With BEEF-vdW, we obtain for Ni_Cu in Ti₂FePt₂CuAl₂ (P-4m2) (1 in 4) a near-Fermi-level density of states (DOS, window half-width ≈ 0.4 eV) of 0.557 states/eV per atom, a degree of spin polarisation around EF of 20.09 %, a net μ_spin per cell of 5.948 Bohr magnetons and a maximum atom-resolved spin moment of 1.626 Bohr magnetons. Calculations on L10 CoPt with optB88-vdW yield a near-Fermi-level density of states (DOS, window half-width ≈ 0.4 eV) of 1.242 states/eV per atom, a degree of spin polarisation around EF of -56.71 % and a maximum atom-resolved spin moment of 1.839 Bohr magnetons. Experiment gives it an ordered moment of 1.7 μB (for Co, on a powder). Calculations on Ca₄Ag₃Bi (R-3m) with TM yield a near-Fermi-level density of states (DOS, window half-width ≈ 0.4 eV) of 0.538 states/eV per atom. With GGA-PBEsol, we obtain for neutral V_O (site 1 of 3) in Ba₃LaTi₄O₁₂ (P4/mmm) (40-atom cell) a near-Fermi-level density of states (DOS, window half-width ≈ 0.4 eV) of 0.289 states/eV per atom. Calculations on SrCuGe (P2₁3) with PBEsol+D3 (remark: doubtful: the average over energy may be far from the value at the Fermi level itself, and can even change the other way) yield a near-Fermi-level density of states (DOS, window half-width ≈ 0.4 eV) of 0.482 states/eV per atom. With r²SCAN+rVV10, we obtain for neutral Vac_Ni (site 3 of 5) in VNi₁₄Ge (P4/mmm) (32-atom cell) (remark: doubtful: the average over energy may be far from the value at the Fermi level itself, and can even change the other way) a near-Fermi-level density of states (DOS, window half-width ≈ 0.4 eV) of 0.998 states/eV per atom. Calculations on Si_Se (site 1 of 2) in TaSe₂ (Cm) (1 in 24) with r²SCAN+D3(BJ) yield a near-Fermi-level density of states (DOS, window half-width ≈ 0.4 eV) of 0.465 states/eV per atom. With r2SCAN meta-GGA, we obtain for Ti substituting for V (5-fold site) in V4N3 (I4/mmm) (1 in 20) a near-Fermi-level density of states (DOS, window half-width ≈ 0.4 eV) of 0.602 states/eV per atom.